Computed values

According to optB88-vdW, Ag2PdSn in No. 156 (pressurized to 8 GPa) has a density of states within about 0.4 eV of the Fermi level of 0.362 states/eV per atom. At the PBEsol level, GaInN8Sc2Y4 in No. 8 (ε_biax = -2.4% in the (001) plane) shows a lattice constant a of 21.25 Å, a lattice constant b of 3.224 Å, a lattice constant c of 5.825 Å, a density of 6.214 g/cm³, a mean distance to the nearest neighbour of 2.245 Å and a shortest distance from Ga to its first shell of neighbours of 2.171 Å. According to PBEsol, CoF6K2Mn in No. 123 (remark: not the ground state) has a lowest optical phonon at the zone centre (negative if imaginary) of 79.14 cm⁻¹. At the PBEsol level, GePtRuSi in No. 6 (remark: doubtful) shows a density of states within about 0.2 eV of the Fermi level of 0.140 states/eV per atom. According to r²SCAN, Ta2W2Ge3Si5 in Pm has a formation energy of -0.2 eV/atom. According to PBEsol, Ge2Si in No. 156 (+0.75% uniaxial deformation along [11-20]) (remark: doubtful: the gap is so narrow that the bands may be inverted) has a mean electron effective mass of 0.30 m_e. At the PBEsol level, GeSi5W3 in No. 8 (-1.5% uniaxial deformation along [010]) shows an energy relative to the unstrained cell of 4.544 meV/atom and a uniaxial stress, positive in tension of -7.157 GPa. According to PBE, AlCaLiP2 in No. 47 (remark: without LO-TO splitting) has a highest zone-center phonon frequency of 427 cm-1. According to PBEsol, ScYN2 in I41/amd (on the lattice of ScInN2) has a density of states within about 0.2 eV of the Fermi level of 0.022 states/eV per atom. According to PBEsol, 4H-SiC in P63mc (+2.4% biaxial strain in the (0001) plane) has a volume of 11 Å³/atom. As measured, unstrained SiC (R3m) has a volume of 10.35 Å³/atom (diffraction). According to PBE, HfN6Ta5 in No. 162 has a density of 14.56 g/cm³, a mean distance to the nearest neighbour of 2.245 Å, a lattice constant a of 5.104 Å, a lattice constant c of 5.902 Å and a mean distance from the Hf site to its 6 nearest neighbours of 2.272 Å. According to r2SCAN+rVV10, ClMgNiP in No. 119 has a density of states within about 0.2 eV of the Fermi level of 0.776 states/eV per atom. At the PBE level, Al7As3P4 in No. 160 (R3m ordering, 29% unlike pairs) shows an energy relative to the R3m order with 43% unlike pairs of -0.052 meV/atom. According to LDA, cubic caesium germanium chloride in No. 221 has a calculated smallest direct gap of 0.773 eV. At the r²SCAN level, Co2FeSi in No. 225 shows a net magnetic moment of 1.5 μB/atom. In experiments on it, the net moment is 1.49 μB/atom (at 5 K, by SQUID magnetometry, on a polycrystal). At the MACE-MPA-0 (machine-learned potential) level, NaCl-type scandium monosulfide (ε_biax = -1% in the (001) plane) (remark: without LO-TO splitting) shows a highest zone-center phonon frequency of 306 cm-1.